First-principles data

## Ra₂ScSbO₆ (space group No. 225), substitutional hafnium impurity at the scandium site, 1/4 substitution
DFT (r2SCAN) results
cell parameter a: 8.369 Å
mean distance between the dopant and its 6 nearest neighbours: 2.096 Å
relative change in volume per atom: 1.635 %

## Zr₆AuAg (space group No. 200), substitutional nickel impurity at the silver site, 1/4 substitution
DFT (r2SCAN) results
cell parameter a: 5.509 Å
mean distance between the dopant and its 12 nearest neighbours: 3.032 Å
relative change in volume per atom: -0.980 %

## TaNi3 (space group Pm-3n), Ti substituting for Ta, 1 in 8
DFT (r2SCAN) results
cell parameter a: 4.602 Å
mean distance between the dopant and its 12 nearest neighbours: 2.560 Å
relative change in volume per atom: -0.470 %

## HfZrTaS6, sheet
DFT (r2SCAN) results
cell parameter a: 3.557 Å
b: 18.56 Å
thickness d from the bottommost to the topmost atom: 2.963 Å

## kesterite Cu₂ZnGeS₄ (space group No. 82), substitutional sodium impurity at the copper site (site 1 of 2), 1/10 substitution
hybrid DFT (HSE06) results
cell parameter a: 5.389 Å
length of lattice vector c: 10.65 Å
mean distance between the dopant and its 4 nearest neighbours: 2.570 Å
relative change in volume per atom: 2.094 %

## CaAl₂B₂O₇ (space group No. 155), substitutional cadmium impurity at the aluminum site, 1/8 substitution
DFT (r2SCAN) results
cell parameter a: 4.816 Å
length of lattice vector c: 23.81 Å
mean distance between the dopant and its 4 nearest neighbours: 2.106 Å
relative change in volume per atom: 1.552 %

## Sr3Al2Si2 (space group Immm), Sn substituting for Si, 25% Sn
DFT (r2SCAN) results
cell parameter a: 4.277 Å
b: 4.888 Å
length of lattice vector c: 19.39 Å
mean distance between the dopant and its 2 nearest neighbours: 2.705 Å
relative change in volume per atom: 3.525 %

## K₄RhO₅ (space group No. 79), substitutional iron impurity at the rhodium site, 1/4 substitution
hybrid DFT (HSE06) results
cell parameter a: 8.089 Å
length of lattice vector c: 5.421 Å
mean distance between the dopant and its 5 nearest neighbours: 1.779 Å
relative change in volume per atom: -0.189 %

## Sb₂STe₂ (space group No. 166)
HSE06+D3 results
cell parameter a: 4.129 Å
length of lattice vector c: 29.76 Å
density: 6.017 g/cm³
average nearest-neighbor distance: 2.919 Å
average spacing between neighboring layers: 9.920 Å
experimental value: a = 4.168, c = 29.483 Å

## BaSr2CaTe4 (space group P2/m), Cl substituting for Te (next to 2 Ba, 1 Ca and 3 Sr), 1 in 16
DFT (r2SCAN) results
cell parameter a: 8.229 Å
b: 4.711 Å
length of lattice vector c: 8.215 Å
mean distance between the dopant and its 6 nearest neighbours: 3.377 Å
relative change in volume per atom: -1.615 %

## Heusler FeCo2Ge (space group Fm-3m)
DFT-PBEsol results
cell parameter a: 5.651 Å
experimental value: a = 5.743 Å

## Ba₅InGa₂ (space group No. 69)
DFT (r2SCAN) results
cell parameter a: 12.50 Å
b: 12.50 Å
length of lattice vector c: 17.35 Å

## FeSi2 (space group Cmce)
DFT (r2SCAN) results
cell parameter a: 9.820 Å
b: 7.703 Å
length of lattice vector c: 7.754 Å
experimental value: a = 9.877, b = 7.8, c = 7.832 Å (300 K, neutron powder diffraction, on the paper's own axes)

## Sc₄Hf₃ZrN₈ (space group No. 166), substitutional phosphorus impurity at the nitrogen site (next to 2 Hf, 3 Sc and 1 Zr), 1/16 substitution
DFT (r2SCAN) results
cell parameter a: 6.460 Å
length of lattice vector c: 15.85 Å
mean distance between the dopant and its 6 nearest neighbours: 2.408 Å
relative change in volume per atom: 3.484 %

## HfSnPt₂Se₈ (space group No. 2), substitutional tantalum impurity at the tin site, 1/4 substitution
r2SCAN+rVV10 results
cell parameter a: 3.754 Å
b: 6.508 Å
length of lattice vector c: 12.09 Å
mean distance between the dopant and its 6 nearest neighbours: 2.586 Å
relative change in volume per atom: -0.178 %

## Co₂FeSi (space group No. 225)
DFT-PBEsol results
cell parameter a: 5.566 Å
experimental value: a = 5.64 Å (Heusler)